With r2SCAN+rVV10, we obtain for Ga$_2$AlN$_3$ [P6$_3$mc, no. 186] (remark: doubtful: it includes the strain energy of another functional's geometry) an energy relative to the P3m1 order with 33% unlike pairs of 0.080 meV/atom.

Calculations on TaNbC$_2$ [P$\bar{6}$m2, no. 187] with DFT (PBE) yield a resistivity times mean free path, ρλ (mean over directions) of 7.225 10⁻¹⁶ Ω m², a resistivity times mean free path, ρλ (in the basal plane) of 6.256 10⁻¹⁶ Ω m², a resistivity times mean free path, ρλ (along c) of 10.47 10⁻¹⁶ Ω m², a Poisson's ratio (Hill average) of 0.317, a longitudinal speed of sound in a polycrystal of 6.408 km/s and a transverse speed of sound in a polycrystal of 3.315 km/s.

With DFT (r2SCAN), we obtain for SiSn [C2/c, no. 15] (biaxially strained by -1% in the (001) plane) an energy relative to the unstrained cell of 1.934 meV/atom and a mean in-plane stress, positive in tension of -1.165 GPa.

With DFT (LDA), we obtain for TaSn2S6 [P-3m1] a density of states within about 0.2 eV of the Fermi level of 0.264 states/eV per atom.

With PET-OMat-S (machine-learned potential), we obtain for Ta10Ge3Si3 [Fmm2] (+3% uniaxial strain along [001]) a volume of 16.7 Å³ per atom.

With PET-MAD-S 1.6+D3(BJ) (machine-learned potential), we obtain for Ga$_3$PAs$_2$ [P3m1, no. 156] (ordered, space group P3m1, 33% unlike pairs) a formation energy of -0.45 eV per atom.

With DFT (PBE), we obtain for ZrTi$_7$Si$_8$ [Amm2, no. 38] ((100) biaxial strain, ε$_∥$ = -2.4%, ε$_⊥$ = 0) a density of states within about 0.4 eV of the Fermi level of 0.562 states/eV per atom.

Calculations on VHfSiN [R3m, no. 160] with PET-MAD-S 1.6 (machine-learned potential) yield a formation energy of -0.87 eV per atom.

With DFT (LDA), we obtain for Co$_4$Ni$_3$Cu [Pmmm, no. 47] a volume of 10.2 Å³ per atom.

With mBJ, we obtain for SnSi$_3$ [P3, no. 143] (remark: doubtful) a mean electron effective mass of 0.31 electron masses.

With HSE06@PBE, we obtain for 6H-silicon carbide (starting from the P63mc structure) a computed smallest direct gap of 4.159 eV. Experiment gives SiC (3C, F-43m) a smallest direct gap of 6.0 eV (298 K).

With PET-OMat-S (machine-learned potential), we obtain for Cd$_4$SeTe$_3$ [R3m, no. 160] (biaxially strained by +2% in the (10$\bar{1}$0) plane) an energy relative to the unstrained cell of 4.913 meV/atom and a mean in-plane stress, positive in tension of 1.131 GPa.

Calculations on In$_3$Ga$_4$As$_3$Sb$_4$ [R3m, no. 160] (+1.5% strain applied along the [0001] axis) with DFT (PBE) yield a lattice constant a of 4.374 Å, a lattice constant c of 76.45 Å, a density of 5.250 g/cm³, a mean distance to the nearest neighbour of 2.642 Å, a shortest distance from Ga to its first shell of neighbours of 2.510 Å and a longest distance from Ga to its first shell of neighbours of 2.723 Å.

With PET-OMat-S (machine-learned potential), we obtain for PdAgNiIn [P3m1, no. 156] a bulk modulus of 103 GPa.

Calculations on CdZn2In2O6 [R3m] with DFT (r2SCAN) (remark: doubtful: it includes the strain energy of another functional's geometry) yield a formation energy of -1.56 eV per atom.

Calculations on HfTaSi$_2$ [R$\bar{3}$m, no. 166] (+2% strain applied along the [11$\bar{2}$0] axis) with DFT (PBEsol) yield a mean transverse strain of -0.790 %.

Calculations on AlBAsSb [R3m, no. 160] (biaxially strained by -0.75% in the (0001) plane) with DFT (r2SCAN) yield a lattice constant a of 3.841 Å, a lattice constant c of 19.74 Å, a density of 4.630 g/cm³, a mean distance to the nearest neighbour of 2.328 Å, a shortest distance from B to its first shell of neighbours of 2.279 Å and a longest distance from B to its first shell of neighbours of 2.303 Å.

Calculations on In2Al2O3S3 [R3] with DFT (PBE) yield a lattice constant a of 5.780 Å, a lattice constant c of 15.59 Å, a density of 4.725 g/cm³, a mean distance to the nearest neighbour of 2.172 Å, a shortest distance from In to its first shell of neighbours of 2.399 Å and a longest distance from In to its first shell of neighbours of 2.630 Å.

Calculations on tausonite (strontium titanate) with DFT (PBE) (remark: doubtful) yield a hole mass (harmonic mean over directions) of 1.186 m_e.

Calculations on Mg2SnSiN4 [I-4] with DFT (LDA) yield a volume of 11.9 Å³ per atom.

Calculations on body-centered cubic niobium (at 6 GPa) with DFT (PBE) yield a volume of 17.6 Å³ per atom. Measurements on Nb (Im-3m) at ambient pressure find a volume of 18.07 Å³/atom (diffraction).

With SevenNet-l3i5 (machine-learned potential), we obtain for cubic Pb2HfRuO6 [#225] a formation energy of -1.75 eV per atom.

With rev-vdW-DF2, we obtain for AlBCSe [P3m1, no. 156] (constrained to the AlBCS lattice) a density of states within about 0.2 eV of the Fermi level of 0.240 states/eV per atom and a mean Fermi velocity of 9.798 10⁵ m/s.

With DFT (PBE), we obtain for Na$_4$RhO$_4$ [I4/m, no. 87] a largest spin moment on one atom of 1.577 μB.

With DFT (PBEsol), we obtain for a 2D sheet of Sn$_2$SSe a computed band gap of 0.84 eV.

Calculations on Na$_3$Li$_2$F$_5$ [R$\bar{3}$m, no. 166] (+3% strain applied along the [0001] axis) with DFT (PBEsol) yield a mean transverse strain of -0.683 %.

Calculations on cadmium sulfide [P6$_3$mc, no. 186] (constrained to the CdSe lattice) with DFT (PBE) yield a bulk modulus of 27 GPa. Measurements on unstrained CdS (P63mc) find a bulk modulus of 61.5 GPa.

With optB88-vdW, we obtain for Ba$_2$ZrTiO$_6$ [P4/mmm, no. 123] (biaxially strained by -1.5% in the (001) plane) a mean electron effective mass of 0.64 electron masses.

With revTPSS, we obtain for Fe2CoNi3B6 [Amm2] (-1.5% biaxial strain in the (010) plane) a computed band gap of 0.00 eV.

Calculations on GeSi$_{11}$ [P3m1, no. 156] with r2SCAN+SOC yield a mean electron effective mass of 0.27 electron masses.

With DFT (r2SCAN), we obtain for Ba$_2$PbSn$_3$O$_9$ [P4/mmm, no. 123] (at 7.5 GPa) a mean electron effective mass of 0.26 electron masses.

With DFT (PBEsol), we obtain for LaScCO [R3m, no. 160] a computed band gap of 0.00 eV.